{"formula": "OsSb₂", "sg": "Pnnm, No. 58", "case": "Si(Sb), site fraction 1/16", "xc": "PBE", "theoretical widest gap near the Fermi level [eV]": 0.212, "theoretical gap between filled and empty levels [eV]": 0.000, "measured": "undoped OsSb2 (Pnnm): band gap = 0.21 eV (powder, 298 K, diffuse reflectance)"}
{"formula": "tetradymite-type Bi₂Se₂Te", "xc": "PBE+D3(BJ)", "formation energy [eV/atom]": -0.31, "measured": "formation enthalpy = -128 kJ/mol"}
{"formula": "HfTaNb₄N₆", "sg": "Pm, No. 6", "xc": "PBEsol", "density of states within about 0.4 eV of the Fermi level [states/eV per atom]": 0.279}
{"formula": "LiZnPS4", "sg": "I-4", "case": "(100) surface, 14.3 Å film", "xc": "PBE", "theoretical band gap [eV]": 2.62, "measured": "bulk LiZnPS4 (I-4): optical gap = 3.38 eV (at an unstated temperature)"}
{"formula": "Hf₆CN₃", "sg": "Pm, No. 6", "case": "Zr(Hf) (site 1 of 6), Zr doping level: 8.33%", "xc": "RPBE", "density of states within about 0.4 eV of the Fermi level [states/eV per atom]": 0.443}
{"formula": "ordered ZnS₀.₆Se₀.₄", "sg": "Cm, No. 8", "case": "neutral Seᵢ, 30-atom host supercell, chemical potentials taken from the elemental phases", "xc": "SevenNet-l3i5 (machine-learned potential)", "formation energy [eV]": 2.24}
{"formula": "SnGe₃Si₄C₈", "sg": "R3m, No. 160", "xc": "PBEsol+D3", "electron effective mass [m_e]": 0.32}
{"formula": "wurtzite ZnS", "sg": "P63mc", "case": "(10-10) surface, 6.7 Å film", "xc": "PBE", "surface energy [J/m2]": 0.36}
{"formula": "β-Co", "xc": "PBEsol", "remark": "doubtful", "density of states within about 0.4 eV of the Fermi level [states/eV per atom]": 1.125, "elastic constant C12 [GPa]": 195.7, "Poisson's ratio (Hill average)": 0.289, "longitudinal speed of sound in a polycrystal [km/s]": 6.566, "measured": "C12 = 160 GPa (298 K), Poisson's ratio = 0.337 (β (fcc), 298 K); Co (P63/mmc): longitudinal speed of sound = 5.73 km/s (polycrystal)"}
{"formula": "GaAl₅As₆", "sg": "P3m1, No. 156", "xc": "PBE", "lattice constant a [Å]": 4.061, "lattice constant c [Å]": 19.87}
{"formula": "pyrochroite H₂MnO₂", "case": "2D sheet, 1L", "xc": "rev-vdW-DF2", "remark": "not the ground state", "magnetic moment [μB/atom]": 1.00}
{"formula": "ordered Zr₀.₅Ti₀.₅N", "sg": "R3̄m, No. 166", "case": "(112̄0) surface, film thickness 6.2 Å", "xc": "LDA", "remark": "doubtful: it includes the strain energy of another functional's geometry", "surface energy [J/m2]": 3.17}